- hexagonal WGe in P-6m2, #187: PET-OMat-S (machine-learned potential) cell volume per atom 16 Å3/atom
- monoclinic CuCo2Ni3 in C2/m, #12: DFT (PBEsol) average nearest-neighbor distance at the 12-coordinate Cu site 2.475 Å
- Hf2InC MAX phase: PET-OMAD-S (machine-learned potential) cell volume per atom 17 Å3/atom
- monoclinic HfNbGe2Si2 in C2, #5: MACE-MPA-0 (machine-learned potential) (remark: without LO-TO splitting) ω_max(Γ) 309 cm⁻¹
- monoclinic BaCaAl7Ga in P2, #3, +2% biaxial strain parallel to (010), zero out-of-plane strain: SevenNet-l3i5 (machine-learned potential) elastic strain energy 6.500 meV atom⁻¹, direction-averaged in-plane stress σip (positive for tension) 2.208 GPa
- rhombohedral NaBiZr2O6 in R3, #146, (10-10) biaxial strain, ε = +1%: r2SCAN meta-GGA elastic strain energy 1.699 meV atom⁻¹, direction-averaged in-plane stress σip (positive for tension) 1.954 GPa
- tetragonal Ba2AlTaO6 in P4/mmm, #123: PET-OMat-S (machine-learned potential) cell volume per atom 13 Å3/atom
- tetragonal TaTe4 in P4/mcc, #124, (001) biaxial strain, ε = -2.4%: DFT (PBE) (remark: without LO-TO splitting) ω_max(Γ) 178 cm⁻¹
- ZnSn2O3, 2D slab: DFT (PBE) CBM depth below vacuum 2.9 eV
- Ga4PAs2Sb in Pm: GFN1-xTB (tight binding) modulus of rigidity (Hill average) 28.54 GPa, polycrystalline Young's modulus (Hill) 73.79 GPa, VRH Poisson's ratio 0.293, Vickers hardness (empirical model) 4.309 GPa, vL (polycrystal) 4.475 km/s, S-wave velocity of the polycrystalline material 2.422 km/s
- tetragonal Cu2InGaSe4 in I-4, #82, +3% biaxial strain parallel to (100), zero out-of-plane strain: CHGNet 0.3.0 (machine-learned potential) elastic strain energy 14.52 meV atom⁻¹, direction-averaged in-plane stress σip (positive for tension) 3.042 GPa
- monoclinic Ga3PAs2 in Cm, #8, Cm ordered phase: GFN1-xTB (tight binding) energy relative to the Imm2 ordering 0.902 meV atom⁻¹
- hexagonal WMoS4 in P-6m2, #187, +2.25% biaxial strain parallel to (0001), zero out-of-plane strain: PBE+D3(BJ) (remark: without LO-TO splitting) ω_max(Γ) 455 cm⁻¹
- monoclinic Al2PAs in Cm, #8, (001) biaxial strain, ε = +1.6%: HSE06@PBE computed energy gap 2.1 eV
- WZ InP: DFT (PBE) computed Eg (direct) 0.492 eV; vs expt.: InP (P63mc): band gap = 1.42 eV (nanostructure, 300 K, photoluminescence)
- TiMoTe4 in C2/m, +1% uniaxial strain along [010]: rev-vdW-DF2 cell volume per atom 26 Å3/atom